Y<sub>5</sub>Si<sub>3</sub>B (space group P6<sub>3</sub>/mcm) was studied in DFT (PBE) (remark: without LO-TO splitting), where its maximum zone-center phonon frequency (no LO-TO splitting) equals 387 cm^-1.
calcium zirconium lead oxide (Ca<sub>2</sub>ZrPbO<sub>6</sub>) (space group P4/mmm) was studied in MACE-MPA-0 (machine-learned potential) (remark: without LO-TO splitting), where its maximum zone-center phonon frequency (no LO-TO splitting) equals 777 cm^-1.
tin cadmium sulfide (SnCdS<sub>2</sub>) (space group R-3m) (with the lattice vectors of PbCdS<sub>2</sub>) was studied in DFT (PBEsol) (remark: without LO-TO splitting), where its maximum zone-center phonon frequency (no LO-TO splitting) equals 229 cm^-1.
gallium aluminum phosphide (GaAlP<sub>2</sub>) (space group P3m1) was studied in PET-OMat-S (machine-learned potential) (remark: without LO-TO splitting), where its maximum zone-center phonon frequency (no LO-TO splitting) equals 426 cm^-1.
gallium lutetium oxide (GaLuO<sub>3</sub>) (space group C2/m) was studied in SevenNet-0+D3(BJ) (machine-learned potential) (remark: without LO-TO splitting), where its maximum zone-center phonon frequency (no LO-TO splitting) equals 702 cm^-1.
Within PET-OMat-S (machine-learned potential), Co3Ni4Ge4 (space group P3m1) (remark: without LO-TO splitting) is found to have a maximum zone-center phonon frequency (no LO-TO splitting) of 313 cm^-1.
Within PET-MAD-S 1.6 (machine-learned potential), Si<sub>2</sub>GeSn (space group Pm) (under biaxial strain of +1.5% in the (010) plane) (remark: without LO-TO splitting) is found to have a maximum zone-center phonon frequency (no LO-TO splitting) of 442 cm^-1.
rutile SnO<sub>2</sub> (space group P4<sub>2</sub>/mnm) was studied in PET-MAD-S 1.6 (machine-learned potential) (remark: without LO-TO splitting), where its maximum zone-center phonon frequency (no LO-TO splitting) equals 760 cm^-1. Experimentally, it has a highest zone-centre phonon of 776 cm⁻¹ (rutile, single crystal, B2g, Raman).
Al2AsSb (space group R3m) was studied in DFT (PBE) (remark: without LO-TO splitting), where its maximum zone-center phonon frequency (no LO-TO splitting) equals 349 cm^-1.
Within MACE-MPA-0 (machine-learned potential), zirconium molybdenum nitride (ZrMoN<sub>2</sub>) (space group P-3m1) (remark: without LO-TO splitting) is found to have a maximum zone-center phonon frequency (no LO-TO splitting) of 478 cm^-1.
the La-Sc-In compound LaScIn<sub>6</sub> (space group P4/mmm) was studied in SevenNet-l3i5 (machine-learned potential) (remark: without LO-TO splitting), where its maximum zone-center phonon frequency (no LO-TO splitting) equals 130 cm^-1.
Ga<sub>2</sub>TeSe (space group P6<sub>3</sub>mc) (under biaxial strain of -1.5% in the (0001) plane) was studied in PBE+D3(BJ) (remark: without LO-TO splitting), where its maximum zone-center phonon frequency (no LO-TO splitting) equals 295 cm^-1.
Within MACE-MPA-0 (machine-learned potential), tantalum niobium nitride (TaNb<sub>4</sub>N<sub>5</sub>) (space group P-6m2) (remark: without LO-TO splitting) is found to have a maximum zone-center phonon frequency (no LO-TO splitting) of 560 cm^-1.
the Pt-In-Ga compound Pt<sub>4</sub>InGa (space group P-6m2) was studied in MACE-MPA-0 (machine-learned potential) (remark: without LO-TO splitting), where its maximum zone-center phonon frequency (no LO-TO splitting) equals 207 cm^-1.
Within SevenNet-l3i5 (machine-learned potential), Ca2BiNbO6 (space group I4/m) (remark: without LO-TO splitting) is found to have a maximum zone-center phonon frequency (no LO-TO splitting) of 747 cm^-1.
Within SevenNet-0 (machine-learned potential), indium gallium aluminum nitride (InGa<sub>3</sub>AlN<sub>5</sub>) (space group Imm2) (remark: without LO-TO splitting) is found to have a maximum zone-center phonon frequency (no LO-TO splitting) of 699 cm^-1.
PbGeO<sub>4</sub> (space group Pmn2<sub>1</sub>) was studied in SevenNet-0+D3(BJ) (machine-learned potential) (remark: without LO-TO splitting), where its maximum zone-center phonon frequency (no LO-TO splitting) equals 720 cm^-1.
potassium scandium zirconium oxide (KScZr<sub>2</sub>O<sub>6</sub>) (space group P4/mmm) was studied in DFT (PBE) (remark: without LO-TO splitting), where its maximum zone-center phonon frequency (no LO-TO splitting) equals 807 cm^-1.
trigonal BaSi<sub>2</sub> (space group P-3m1) was studied in r2SCAN meta-GGA (remark: without LO-TO splitting), where its maximum zone-center phonon frequency (no LO-TO splitting) equals 403 cm^-1. Measurements on BaSi2 (orthorhombic, Pnma) find a highest zone-centre phonon of 486 cm⁻¹ (film, Raman microscopy).
Co4GeSi3 (space group R3) (at 4 GPa) was studied in SevenNet-0 (machine-learned potential) (remark: without LO-TO splitting), where its maximum zone-center phonon frequency (no LO-TO splitting) equals 414 cm^-1.
LuSi<sub>2</sub>TaO<sub>8</sub> (space group I-4m2) (with the lattice vectors of LaSi<sub>2</sub>TaO<sub>8</sub>) was studied in DFT (PBEsol) (remark: without LO-TO splitting), where its maximum zone-center phonon frequency (no LO-TO splitting) equals 957 cm^-1.
zirconium tantalum carbide (ZrTa<sub>2</sub>C<sub>3</sub>) (space group P-3m1) (uniaxially strained by +2.4% along [0001]) was studied in r2SCAN meta-GGA (remark: without LO-TO splitting), where its maximum zone-center phonon frequency (no LO-TO splitting) equals 644 cm^-1.
MgCdSTe (space group P3m1) (biaxially strained by +3% in the (0001) plane, cell otherwise fixed) was studied in PW91 (remark: without LO-TO splitting), where its maximum zone-center phonon frequency (no LO-TO splitting) equals 314 cm^-1.
Within PBEsol+D3(BJ), sodium lithium fluoride (Na<sub>2</sub>LiF<sub>3</sub>) (space group P-3m1) (under biaxial strain of +2% in the (0001) plane) (remark: without LO-TO splitting) is found to have a maximum zone-center phonon frequency (no LO-TO splitting) of 522 cm^-1.
Within PET-MAD-S 1.6+D3(BJ) (machine-learned potential), KHV<sub>2</sub>O<sub>6</sub> (space group R3) (remark: without LO-TO splitting) is found to have a maximum zone-center phonon frequency (no LO-TO splitting) of 1263 cm^-1.
Within SevenNet-l3i5 (machine-learned potential), La2LuAlO6 (space group R-3) (remark: without LO-TO splitting) is found to have a maximum zone-center phonon frequency (no LO-TO splitting) of 681 cm^-1.
lanthanum gold silicide (LaAu<sub>2</sub>Si<sub>2</sub>) (space group I4/mmm) was studied in r2SCAN meta-GGA (remark: without LO-TO splitting), where its maximum zone-center phonon frequency (no LO-TO splitting) equals 416 cm^-1.
Within MACE-MPA-0 (machine-learned potential), the Fe-Pt-Ni compound Fe<sub>2</sub>PtNi (space group P4mm) (remark: without LO-TO splitting) is found to have a maximum zone-center phonon frequency (no LO-TO splitting) of 244 cm^-1.
Within PET-OMAD-S (machine-learned potential), a freestanding sheet of WTeS (remark: without LO-TO splitting) is found to have a maximum zone-center phonon frequency (no LO-TO splitting) of 390 cm^-1.
the Re-Ni-Pt-Ga compound ReNiPt<sub>4</sub>Ga<sub>2</sub> (space group R-3m) was studied in PET-OMat-S (machine-learned potential) (remark: without LO-TO splitting), where its maximum zone-center phonon frequency (no LO-TO splitting) equals 225 cm^-1.
tin silicide (SnSi<sub>5</sub>) (space group P3m1) (under biaxial strain of +1% in the (0001) plane) was studied in DFT (PBE) (remark: without LO-TO splitting), where its maximum zone-center phonon frequency (no LO-TO splitting) equals 474 cm^-1.
zirconium tungsten silicide (ZrWSi<sub>4</sub>) (space group C2/m) was studied in PET-MAD-S 1.6 (machine-learned potential) (remark: without LO-TO splitting), where its maximum zone-center phonon frequency (no LO-TO splitting) equals 373 cm^-1.